Simulation summary

Compound & Space group & System & Functional & Remark & Result & experiment \\
\hline
NiSn₃ & P6₃/m & (0001) surface plane, thickness t = 4.0 Å & GGA-PBEsol & - & DOS near EF (about ±0.2 eV) 1.170 states/eV per atom & - \\
Au₄CuGa & - & (010)-oriented film, approximately 11 Å in thickness, {001}-oriented with respect to the parent tetragonal axes & GGA-PBEsol & - & DOS near EF (about ±0.2 eV) 0.350 states/eV per atom & - \\
CaZn₁₁ & I4₁/amd & neutral zinc vacancy (V_{Zn}) (site 3 of 3), 24-site supercell & OFR2 & - & DOS near EF (about ±0.4 eV) 0.243 states/eV per atom & - \\
NiCu₃ & P4/mmm & neutral interstitial oxygen (Oᵢ), 32-atom host supercell, Ni-rich regime & r2SCAN meta-GGA & - & energy of formation 0.42 eV & - \\
V4Mo3 & R-3m & Ti substituting for V (site 1 of 2), 1 in 16 & r2SCAN meta-GGA & - & DOS near EF (about ±0.4 eV) 0.992 states/eV per atom & - \\
Sc₄CNSeS & P2/m & - & r2SCAN meta-GGA & - & lattice constant a 5.970 angstrom; lattice constant b 3.449 angstrom; cell length c 6.298 angstrom; mass per unit volume 4.276 g/cm^3; mean NN distance 2.402 angstrom; mean Se–neighbor distance (6 nearest neighbors) 2.686 angstrom & - \\
GeAs₂Te₄ & R-3m & germanium-site boron (B_{Ge}), site fraction 1/4 & rMS-RPBEl & doubtful: it includes the strain energy of another functional's geometry & energy of substitution 2.54 eV & - \\
TiWO4 & C2/m & - & GGA-PBEsol & - & ΔHf -2.44 eV per atom & - \\
Hf₂Rh₆C & Fm-3m & (111) surface plane, thickness t = 18.3 Å & HSE12 & - & calculated electronic band gap 0.00 eV & - \\
CsMnVCl6 & P312 & neutral O interstitial, 27-atom cell & r2SCAN+rVV10 & doubtful: the cell isn't fully relaxed & DOS near EF (about ±0.4 eV) 0.454 states/eV per atom; electron spin polarization in an energy window around EF 55.69 %; total spin magnetic moment of the cell 22.25 μB; maximum site-projected spin moment 4.509 μB & - \\
Bi2O2Se & C2/c & (100) surface, 8.3 Å film & BEEF-vdW & - & electron affinity χ 2.93 eV & - \\
HfNb₄N₅ & I4/m & (100) surface plane, thickness t = 14.1 Å & r2SCAN meta-GGA & - & surface energy γ 1.91 J/m^2 & - \\
Ti₂VC & P6₃/mmc & (11-20) surface plane, thickness t = 7.3 Å & r2SCAN meta-GGA & - & calculated electronic band gap 0.00 eV & - \\
MgTl2Cl4 & C2/m & (010) surface, 9.5 Å film & r2SCAN meta-GGA & - & electron affinity χ 2.86 eV & - \\
TiWMo2Co12 & P-6m2 & Re substituting for Mo, 1 in 6 & HSE06 hybrid DFT & - & energy of substitution 0.26 eV & - \\
CaCu₂SiS₄ & I-42m & copper-site palladium (Pd_{Cu}), site fraction 1/8 & GGA-PBEsol & - & total spin magnetic moment of the cell 0.999 μB; maximum site-projected spin moment 0.364 μB & - \\
NiAgCu₂ & I4/mmm & - & rev-vdW-DF2 & - & DOS near EF (about ±0.4 eV) 0.630 states/eV per atom & - \\
C-type Lu₂Si₂O₇ & - & - & HSE06 hybrid DFT & - & lattice constant a 6.763 angstrom; lattice constant b 8.872 angstrom; cell length c 4.732 angstrom & a = 6.762, b = 8.835, c = 4.711 Å (293 K, X-ray diffraction, on the paper's own axes) \\
Hf₂VS₄Te₂ & C2/m & 2D sheet, 1-layer & HSE06+D3(BJ) & - & magnetization M 0.21 μB per atom & - \\
FeCo₅Ga₆ & C2/m & gallium-site cadmium (Cd_{Ga}) (next to 6 Co and 2 Fe), site fraction 1/12 & r2SCAN meta-GGA & - & lattice constant a 7.023 angstrom; lattice constant b 12.15 angstrom; cell length c 4.054 angstrom; avg. dopant–NN distance (8 neighbors) 2.579 angstrom; ΔV_atom/V_atom 2.271 % & - \\
Mg₂Pd₃Zn₄ & C2/m & (010) surface plane, thickness t = 7.8 Å & optB88-vdW & doubtful: it includes the strain energy of another functional's geometry & surface energy γ 1.44 J/m^2 & - \\
LiH₂N & C2/c & 2D sheet, 1-layer & optB88-vdW & - & electron affinity χ 1.25 eV & - \\
Fe₂PtPdNi₂ & P4/mmm & (101) surface plane, thickness t = 10.2 Å & DFT-LDA & - & electron work function 4.72 eV & - \\
Co₄Pt₅Cu & Cm & - & EAM (force field) & - & G_VRH 49.17 GPa; aggregate Young's modulus Y (VRH) 136.4 GPa; largest normal-mode wavenumber at the simulation cell's Brillouin-zone center 279.5 cm⁻¹; ν (Hill average) 0.387; polycrystalline longitudinal elastic wave velocity vl 4.037 km s⁻¹; speed of sound (shear waves, polycrystal) 1.734 km s⁻¹ & - \\
IrPt₂Sn₄ & R-3m & - & rev-vdW-DF2 & doubtful: it includes the strain energy of another functional's geometry & ΔHf -0.21 eV per atom & - \\
NaLaCoWO₆ & P2₁/m & neutral cobalt vacancy (V_{Co}), 40-site supercell & PBE0 & doubtful & calculated width of the largest electronic gap close to EF 1.037 eV & - \\
Y₄ScCu₅ & P4/mmm & (110) surface plane, thickness t = 9.6 Å & MACE-MPA-0 (machine-learned potential) & - & surface energy γ 0.94 J/m^2 & - \\
Ti₅O₂ & - & (001)-oriented film, about 8 Å thick, with zirconium in place of the outermost titanium & rev-vdW-DF2 & - & electron work function 3.13 eV & - \\
Nb₂VMo & Fm-3m & (110) surface plane, thickness t = 4.5 Å & SevenNet-0 (machine-learned potential) & - & surface energy γ 2.40 J/m^2 & - \\
NiCuAl & Cmcm & (001) surface plane, thickness t = 5.7 Å & r2SCAN meta-GGA & doubtful & DOS near EF (about ±0.2 eV) 0.395 states/eV per atom & - \\
Pt₈Ge & I4/mmm & (100) surface plane, thickness t = 8.3 Å & SCAN+rVV10 & - & DOS near EF (about ±0.2 eV) 1.177 states/eV per atom & - \\
Y₂CuNi₃Ge₄ & P-4m2 & neutral germanium vacancy (V_{Ge}) (site 1 of 3), 30-site supercell & r2SCAN meta-GGA & - & DOS near EF (about ±0.4 eV) 0.489 states/eV per atom & - \\